First-principles data

With HSE06@PBE, we obtain for the tetragonal ordered RbBr0.5I0.5 (110) surface in P4/mmm (7.1 Å film) a theoretical E_g of 5.07 eV. Calculations on a (010) surface slab of MoTi (about 12 Å thick ({110} on the underlying cubic axes), with Ta for the outermost Ti) with DFT (LDA) yield a density of states within about 0.2 eV of the Fermi energy of 1.117 states/eV per atom. Calculations on an isolated sheet of monoclinic MnCrP2S6 in C2 (1 layer) with rev-vdW-DF2 yield a WF of 4.66 eV. In the lab, SnPb2Se3 (alloy, Fm-3m) shows a band gap of 0.1 eV (film, doped, 2 K, infrared Landau-level magneto-spectroscopy). With r2SCAN+rVV10, we obtain for the tetragonal SnPb2Se3 (100) surface in I4/mmm (4.3 Å film) a theoretical E_g of 1.58 eV. Calculations on the orthorhombic PbCa2O4 (010) surface in Pbam (4.9 Å film) with MS2 (remark: doubtful: it includes the strain energy of another functional's geometry) yield a surface energy γ of 1.20 J/m^2. Calculations on an iodine-on-tellurium substitution (site 4 of 4) in monoclinic Sb2SeTe2 in Cm (6.25% I) with PBE+D3(BJ) yield an a of 19.90 Å, a b-axis lattice constant of 4.202 Å, a c of 7.275 Å, an average bond length at the dopant site (6 nearest neighbors) of 3.226 Å and a ΔV/V (per-atom volumes) of 1.132 %. Calculations on trigonal Ga6P5N in P31m with WC yield a hole eff. mass (directional harmonic avg.) of 0.228 m0. As measured, CdS (phase not stated) has an ionisation energy of 6.7 eV (single crystal, (110) face, 1x1 surface). Calculations on the zinc-blende CdS (110) surface in F-43m (16.8 Å film) with DFT (LDA) yield a VBM depth below vacuum of 6.05 eV. Calculations on neutral antisite magnesium on the cadmium sublattice (site 2 of 5) in rhombohedral ordered Mg0.375Cd0.625Se0.25Te0.75 in R3m (48-atom cell, from the pure elements) with r2SCAN+D3(BJ) (remark: doubtful: it includes the strain energy of another functional's geometry) yield an energy of formation of -1.06 eV. With DFT (r2SCAN), we obtain for a nitrogen-on-oxygen substitution in tetragonal ordered Hf0.5Zr0.5O2 in I41/a (12.5% N) an a of 5.154 Å, a c of 10.34 Å, an average bond length at the dopant site (2 nearest neighbors) of 2.146 Å and a ΔV/V (per-atom volumes) of 2.149 %. With DFT (PBE), we obtain for the hexagonal Sn3Hg (0001) surface in P63/mmc (11.0 Å film) a WF of 4.18 eV. Experimentally, bulk InS (β, orthorhombic, Pnnm) has a band gap of 2.07 eV (indirect). Calculations on a sheet of InS in P63/mmc (2 layers) with HSEsol yield a theoretical E_g of 2.21 eV. With MACE-MPA-0+D3(BJ) (machine-learned potential), we obtain for spinel CdIn2O4 in Fd-3m a formation energy per atom of -1.67 eV/atom. With vdW-DF2, we obtain for the (010) surface of WMoO5 in Amm2 (3.7 Å film) a WF of 5.02 eV. Calculations on an isolated sheet of monoclinic ZnMg2Cl6 in C2/m (2 layers) with HSE06@PBE yield a theoretical smallest valence-to-conduction band gap at the same k-point of 6.273 eV. With DFT (PBEsol), we obtain for an isolated sheet of NiPS3 (remark: doubtful) a WF of 4.94 eV. In experiments on CsNiCl3 (P63/mmc), the bulk modulus is 22 GPa (295 K, from ultrasonic elastic constants). With r2SCAN+rVV10, we obtain for CsNiCl3 in P63/mmc a bulk elastic modulus of 23 GPa. Experimentally, NiSi (Pnma) has a work function of 4.82 eV. Calculations on the ε-FeSi-type NiSi (001) surface (4.5 Å film) with WC yield a WF of 4.69 eV. With DFT (r2SCAN), we obtain for a lead-on-aluminum substitution in monoclinic Al2Ga4P5N in C2 (1 in 6) a ΔE_sub of 3.03 eV. With PW91, we obtain for a neutral missing lead atom in a sheet of PbSiCTe (36-atom cell) (remark: doubtful) a WF of 3.59 eV. With r2SCAN+rVV10, we obtain for an isolated sheet of rhombohedral BiSbS3 in R3m (2 layers) (remark: doubtful) an E_vac − E_CBM of 5.13 eV. With DFT (PBEsol), we obtain for the CaF2-type CoSi2 (111) surface (18.6 Å film) (remark: doubtful: it includes the strain energy of another functional's geometry) a surface energy γ of 1.77 J/m^2. In experiments on Zn2SiO4 (willemite, R-3), the band gap is 5.4 eV. Calculations on Zn2SiO4 in I-42d with hybrid DFT (HSE06) yield a theoretical widest DOS gap near the Fermi level E_F of 4.494 eV and a theoretical energy gap between occupied and unoccupied states of 4.494 eV. With DFT (PBEsol), we obtain for the (001) surface of Li2HOI in Pnma (13.0 Å film) a VBM depth below vacuum of 5.84 eV.